With rMGGAC, we obtain for wurtzite zinc telluride (space group P6$_{3}$mc) (-2% uniaxial deformation along [11-20]) a calculated minimum direct band gap of 2.580 eV. As measured, ZnTe (P63mc) has a band gap of 2.3 eV (nanostructure, micro-photoluminescence of single nanowires at room temperature).

With HSE06, we obtain for InKP$_{2}$S$_{7}$ (space group C2) (under 1 GPa) a calculated minimum direct band gap of 3.255 eV.

With HSE06+D3, we obtain for LaFCl$_{2}$ (space group R3m) (under 8 GPa) (remark: doubtful: two programs disagree under rev-vdW-DF2) a calculated minimum direct band gap of 6.325 eV.

Calculations on C$_{5}$H$_{6}$N$_{2}$O$_{5}$ (space group P-1) (under 2 GPa) with DD-RSH-CAM yield a calculated minimum direct band gap of 5.143 eV.

Calculations on GaTlZnSe$_{2}$Te$_{2}$ (space group C2) (in the ZnInGaSe$_{2}$Te$_{2}$ lattice) with HSE03 yield a calculated minimum direct band gap of 0.896 eV and a harmonic mean of the directional hole effective masses of 0.203 m0.

With r2SCAN0, we obtain for BeZn5S4Te2 (space group R3) a calculated minimum direct band gap of 3.192 eV and a median optical excitation energy of 7.550 eV.

Calculations on tristrontium aluminate (space group I4/mmm) with HSE06 yield a calculated minimum direct band gap of 3.836 eV and a harmonic mean of the directional hole effective masses of 1.046 m0. Experiment gives Sr3Al2O6 (Pa-3) a band gap of 6.3 eV.

Calculations on C$_{13}$H$_{9}$BrN$_{2}$O$_{2}$Se (space group P2$_{1}$/c) with HSE06+D3 yield a calculated minimum direct band gap of 2.516 eV.

Calculations on yttrium(III) sulfide (space group Fddd) (in the Sc$_{2}$S$_{3}$ lattice) with mBEEF yield a calculated minimum direct band gap of 1.705 eV. Measurements on unstrained Y2S3 (monoclinic, P21/m) find a band gap of 2.58 eV.

Calculations on CuAgB2Se4 (space group I-4) (+0.5% biaxial strain in the (001) plane) with BEEF-vdW yield a calculated minimum direct band gap of 1.461 eV.

With HLE16, we obtain for α-Bi$_{2}$SeO$_{5}$ a calculated minimum direct band gap of 3.759 eV.

With rev-vdW-DF2, we obtain for In2S3 (space group R-3m) a calculated minimum direct band gap of 0.887 eV. When In2S3 (β, I41/amd) is measured, the smallest direct gap is 2.03 eV (300 K, optical).